Computed values

Mg$_3$As$_2$ (magnesium arsenide) [C2/m] / DFT-PBEsol / bulk modulus 57 GPa
antifluorite potassium sulfide / DFT-PBEsol / bulk modulus 20 GPa
gamma-copper(I) iodide / PET-OMAD-S (machine-learned potential) / bulk modulus 49 GPa; vs measured: bulk modulus 36.6 GPa (powder, high-pressure neutron diffraction)
NaCl-type barium oxide / DFT (LDA) / bulk modulus 86 GPa; vs measured: bulk modulus 66.2 GPa (halite, isothermal)
Al$_4$AsSb$_3$ [P$\bar{4}$m2] / PET-MAD-S 1.6 (machine-learned potential) / bulk modulus 54 GPa
TaNbC$_2$ [P4/mmm] / PET-OMAD-S (machine-learned potential) / bulk modulus 290 GPa
Cs2HfI6 [Fm-3m] / DFT-r2SCAN / bulk modulus 10 GPa
TiMoN [I$\bar{4}$m2] / DFT-PBEsol / bulk modulus 238 GPa
Cu$_3$AlGa$_2$O$_6$ [C2/m] / PET-OMAD-S (machine-learned potential) / bulk modulus 168 GPa
CsCl-type LaCd [Pm$\bar{3}$m] / DFT-PBEsol / bulk modulus 51 GPa
NiAs-type scandium monotelluride [P6$_3$/mmc] / DFT-r2SCAN / bulk modulus 66 GPa
ZnTe (zinc telluride) [F$\bar{4}$3m] / PET-OMAD-S (machine-learned potential) / bulk modulus 49 GPa; vs measured: bulk modulus 51 GPa
TiAgCu$_2$ [I$\bar{4}$m2] / DFT-PBEsol / bulk modulus 147 GPa
TiTaNbC$_3$ [I4mm] / DFT-PBEsol / bulk modulus 312 GPa
ScAl$_2$N$_3$ [I$\bar{4}$m2] / SevenNet-0 (machine-learned potential) / bulk modulus 186 GPa
TiNbN [P3m1] / PET-OMat-S (machine-learned potential) / bulk modulus 204 GPa